compound  space group  system  measured  functional  remark  result
MgZn$_{3}$SeTe$_{3}$  Cm, #8  neutral selenium-on-tellurium antisite (Se$_{\mathrm{Te}}$) (next to 2 Mg and 2 Zn), supercell of 32 atoms  -  hybrid DFT (HSE06)  -  theoretical maximum gap around the Fermi energy 1.943 eV; theoretical energy gap between occupied and unoccupied states 1.943 eV
Fr2PdH6  Fm-3m  neutral H vacancy, 36-atom cell  -  hybrid DFT (HSE06)  -  theoretical maximum gap around the Fermi energy 1.793 eV; theoretical energy gap between occupied and unoccupied states 1.793 eV; total magnetization of the cell 1 μ_B
AgNCO  Cmcm, #63  silicon incorporated on the oxygen sublattice (Si$_{\mathrm{O}}$), 12.5% Si substitution  undoped AgNCO (Cmcm): optical gap 4.0 eV (optical)  TASK  -  theoretical maximum gap around the Fermi energy 0.712 eV; theoretical energy gap between occupied and unoccupied states 0.494 eV
Mg$_{2}$SiO$_{4}$  Fd$\bar{3}$m, #227  strontium incorporated on the magnesium sublattice (Sr$_{\mathrm{Mg}}$), 1 out of 8  undoped Mg2SiO4 (forsterite, Pnma): band gap 8.8 eV  hybrid DFT (HSE06)  -  theoretical maximum gap around the Fermi energy 5.768 eV; theoretical energy gap between occupied and unoccupied states 5.768 eV
ilmenite CdSnO3  R-3  Zn substituting for Cd, 1 in 8  undoped CdSnO3 (ilmenite, R-3): band gap 3.07 eV  hybrid DFT (HSE06)  -  theoretical maximum gap around the Fermi energy 2.787 eV; theoretical energy gap between occupied and unoccupied states 2.787 eV
Sc$_{5}$In$_{3}$N$_{8}$  Amm2, #38  -  -  hybrid DFT (HSE06)  -  theoretical maximum gap around the Fermi energy 2.238 eV; theoretical energy gap between occupied and unoccupied states 2.238 eV
HfSiO$_{4}$  I4$_{1}$/amd, #141  vanadium incorporated on the silicon sublattice, 1 out of 8  undoped HfSiO4 (amorphous): band gap 6.0 eV  hybrid DFT (HSE06)  doubtful  theoretical maximum gap around the Fermi energy 2.705 eV
Cs$_{2}$SeS$_{2}$  Cmc2$_{1}$, #36  chlorine incorporated on the sulfur sublattice (Cl$_{\mathrm{S}}$), 1 out of 12  -  r²SCAN+D3(BJ)  doubtful  theoretical maximum gap around the Fermi energy 0.971 eV
CdHg3Zn2S6  P3m1  Mg substituting for Zn (site 2 of 2), 1 in 6  -  hybrid DFT (HSE06)  -  theoretical maximum gap around the Fermi energy 1.240 eV; theoretical energy gap between occupied and unoccupied states 1.240 eV
Pb$_{3}$TiO$_{5}$  P2$_{1}$, #4  -  -  DFT (r2SCAN)  -  theoretical maximum gap around the Fermi energy 3.032 eV; theoretical energy gap between occupied and unoccupied states 3.032 eV
Ni3V2O8  Cmce  Al substituting for V, 1 in 4  undoped Ni3V2O8 (Kagome staircase, commensurate antiferromagnetic state, Cmce): band gap 2.35 eV (single crystal, 1.6 K, optical absorption)  SCAN0  doubtful: the run may have ended in a false, metastable or unconverged electronic or spin state  theoretical maximum gap around the Fermi energy 1.677 eV; theoretical energy gap between occupied and unoccupied states 0.000 eV
Ba$_{4}$OBr$_{6}$  P6$_{3}$mc, #186  -  -  DD-r²SCANH  -  theoretical maximum gap around the Fermi energy 7.135 eV; theoretical energy gap between occupied and unoccupied states 7.135 eV
orthorhombic CuGeO$_{3}$  -  -  optical gap 3.5 eV (roughly, at an unstated temperature, from the absorption edge)  revPBE0  not the ground state  theoretical maximum gap around the Fermi energy 4.130 eV; theoretical energy gap between occupied and unoccupied states 4.130 eV; maximum spin magnetic moment on a single atom 0.754 μ_B
orthorhombic MgGeN$_{2}$  Pna2$_{1}$, #33  zinc incorporated on the magnesium sublattice (Zn$_{\mathrm{Mg}}$), 1 out of 8  MgGeN2 (Pna21): band gap 4.28 eV (film, optical transmittance)  evGW0@PBEsol  -  theoretical maximum gap around the Fermi energy 4.255 eV; theoretical energy gap between occupied and unoccupied states 4.255 eV
SrNi$_{2}$F$_{6}$  P$\bar{3}$1m, #162  -  -  hybrid DFT (HSE06)  -  theoretical maximum gap around the Fermi energy 6.323 eV; theoretical energy gap between occupied and unoccupied states 6.323 eV; maximum spin magnetic moment on a single atom 1.799 μ_B
triclinic CuWO$_{4}$  P$\bar{1}$, #2  indium incorporated on the copper sublattice (In$_{\mathrm{Cu}}$), 1 out of 4  undoped CuWO4 (triclinic, wolframite-related, P-1): band gap 2.3 eV (300 K, optical absorption)  HISS  not the ground state; doubtful  theoretical maximum gap around the Fermi energy 1.717 eV
Ba$_{2}$SeTe  P4/mmm, #123  neutral barium vacancy (V$_{\mathrm{Ba}}$) (next to 4 Se and 2 Te), supercell of 32 atoms  -  hybrid DFT (HSE06)  -  theoretical maximum gap around the Fermi energy 2.221 eV; total magnetization of the cell 2 μ_B; maximum spin magnetic moment on a single atom 0.262 μ_B
Mg$_{2}$STe  R3m, #160  neutral magnesium vacancy (V$_{\mathrm{Mg}}$) (next to 1 S and 3 Te), supercell of 64 atoms  -  r²SCAN+D3(BJ)  -  theoretical maximum gap around the Fermi energy 1.657 eV; theoretical energy gap between occupied and unoccupied states 0.339 eV
MgCdZn$_{4}$Te$_{6}$  P1, #1  -  -  GAM  -  theoretical maximum gap around the Fermi energy 1.349 eV; theoretical energy gap between occupied and unoccupied states 1.349 eV
Ga$_{2}$Al$_{3}$As$_{4}$Sb  Imm2, #44  neutral aluminum vacancy (V$_{\mathrm{Al}}$) (site 1 of 3), supercell of 30 atoms  -  hybrid DFT (HSE06)  -  theoretical maximum gap around the Fermi energy 1.097 eV; theoretical energy gap between occupied and unoccupied states 0.000 eV
K$_{6}$MnTe$_{4}$  P6$_{3}$mc, #186  neutral tellurium vacancy (V$_{\mathrm{Te}}$) (7-fold site), supercell of 44 atoms  -  SCAN0  doubtful  theoretical maximum gap around the Fermi energy 1.546 eV
pseudobrookite MgTi$_{2}$O$_{5}$  -  gallium incorporated on the magnesium sublattice (Ga$_{\mathrm{Mg}}$), 25% Ga substitution  undoped MgTi2O5 (pseudobrookite, Cmcm): band gap 3.4 eV  SOGGA11  -  theoretical maximum gap around the Fermi energy 3.115 eV; theoretical energy gap between occupied and unoccupied states 0.000 eV
wolframite-type ZnMoO$_{4}$  -  sulfur incorporated on the oxygen sublattice (S$_{\mathrm{O}}$) (3-fold site), 1 out of 32  undoped ZnMoO4 (wolframite, P2/c): band gap 3.22 eV  DSH+SOC  -  theoretical maximum gap around the Fermi energy 2.966 eV; theoretical energy gap between occupied and unoccupied states 2.966 eV
Sr$_{3}$SiO  Imma, #74  germanium incorporated on the silicon sublattice (Ge$_{\mathrm{Si}}$), 1 out of 8  Sr3SiO (Pnma): optical gap 0.84 eV (from a Tauc plot for a direct gap, at room temperature, by diffuse reflectance, on a pressed powder)  RS-DDH  -  theoretical maximum gap around the Fermi energy 0.550 eV; theoretical energy gap between occupied and unoccupied states 0.550 eV